rVV10 predicts that CdHg3O4 (Pm, no. 6) (biaxially strained by -1% in the (010) plane) has an energy relative to the unstrained cell of 1.399 meV/atom and a mean in-plane stress, positive in tension of -1.429 GPa. HSE06 predicts that M'-YTaO4 (P2/c) (-1.5% biaxial strain in the (010) plane) has a calculated band gap of 5.71 eV. Measurements on YTaO4 (P2/c) find an optical gap of 5.1 eV (at an unstated temperature, from absorption and luminescence, on a powder). PET-OMat-S (machine-learned potential) gives Ga2AlAsSb2 (P3m1) a volume of 28.1 Å³ per atom. rSCAN predicts that AgCuF6 (R-3, no. 148) has a magnetic moment of 0.00 μB per atom. r2SCAN+SOC predicts that PtIn2 (Fm-3m, no. 225) (+0.75% uniaxial strain parallel to [110]) has a density of states within about 0.2 eV of the Fermi level of 0.370 states/eV per atom, a mean Fermi velocity of 11.33 10⁵ m/s, an energy relative to the unstrained cell of 0.327 meV/atom and a uniaxial stress, positive in tension of 0.646 GPa. DD-r2SCANH gives CdZn2O3 (P63mc) a calculated smallest direct gap of 2.025 eV. HSE06 predicts that BaMg2O3 (Immm, no. 71) (-2.25% equibiaxial strain in (010), other strain components zero) has a calculated band gap of 4.71 eV. HISS predicts that Bi4SeTe5 (R-3m, no. 166) has a calculated smallest direct gap of 0.833 eV. WC predicts that yttrium scandate (P63/mmc, no. 194) (remark: doubtful: it includes the strain energy of another functional's geometry) has a formation energy of -3.61 eV per atom. PET-OMAD-S (machine-learned potential) gives Be8SeO7 (P3m1) a transverse speed of sound in a polycrystal of 5.826 km/s and an elastic Debye temperature of 960.9 K. optB86b-vdW gives Y2NiPtC (P4/mmm, no. 123) a density of states within about 0.2 eV of the Fermi level of 0.465 states/eV per atom. PBEsol predicts that AlBN2 (R3m, no. 160) has a static dielectric constant of 9.9. r2SCAN+SOC gives BAl3PSb3 (R3m, no. 160) a formation energy of 0.12 eV per atom. HSE06 gives Y3SiC (Pm-3m, no. 221) a volume of 21.9 Å³ per atom. PBEsol gives Lu3BiSb2O6 (C2/m, no. 12) a formation energy of -2.39 eV per atom. PBEsol gives CsMgBiBr6 (P312, no. 149) (remark: without LO-TO splitting) a highest zone-center phonon of 241 cm⁻¹. LDA gives CsRbTeF6 (P3, no. 143) (biaxially strained by +1% in the (0001) plane) a calculated band gap of 4.19 eV. PBEsol gives MoAuAl (I4mm, no. 107) an elastic Debye temperature of 266.9 K. r2SCAN+D3(BJ) gives Sn2GeSe6 (R-3, no. 148) a formation energy of -0.34 eV per atom. r2SCAN gives K2GaH5 (P4/mmm, no. 123) a hole mass (harmonic mean over directions) of 0.760 m_e. PBEsol gives MoZrCrRu (P4mm, no. 99) a bulk modulus of 222 GPa. PET-OMat-S (machine-learned potential) gives Mg3ZnCd (Imm2, no. 44) (1 GPa) (remark: without LO-TO splitting) a highest zone-center phonon of 277 cm⁻¹. HSE06+D3(BJ) gives Nb2PtS4Se2 (P3m1, no. 156) a lowest optical phonon at the zone centre (negative if imaginary) of 32.81 cm⁻¹. HSE06+D3(BJ) predicts that CuC2As3 (Cmcm, no. 63) (remark: without LO-TO splitting) has a highest zone-center phonon of 1029 cm⁻¹. r2SCAN+D3(BJ) predicts that BeTe (Fm-3m) has a volume of 18.8 Å³ per atom. r2SCAN+D3(BJ) gives magnesium selenide (P42/mnm, no. 136) (biaxially strained by -0.8% in the (100) plane) (remark: without LO-TO splitting) a highest zone-center phonon of 324 cm⁻¹. BEEF-vdW gives L12 CrPt3 (biaxially strained by -0.75% in the (001) plane) a magnetic moment of 0.69 μB per atom. Measurements on unstrained CrPt3 (Cu3Au type, Pm-3m) find a saturation moment per atom of 0.545 μB (0 K, ordered state). LDA gives YHSeS (Pm, no. 6) a formation energy of -1.38 eV per atom. r2SCAN+rVV10 gives Mo2SSe3 (P-1, no. 2) a density of 6.139 g/cm³, a mean distance to the nearest neighbour of 2.471 Å, a lattice constant a of 6.499 Å, a lattice constant b of 6.743 Å, a lattice constant c of 6.802 Å and a mean distance from the Mo site to its 6 nearest neighbours of 2.533 Å. SCAN+rVV10 predicts that Na4Br3F (Pm-3m) has a volume of 22.9 Å³ per atom. HSE06 gives Nb2BP (P63/mmc) a formation energy of -1.01 eV per atom. optB86b-vdW gives ZnInGaSnN4 (Pm) a volume of 13.7 Å³ per atom.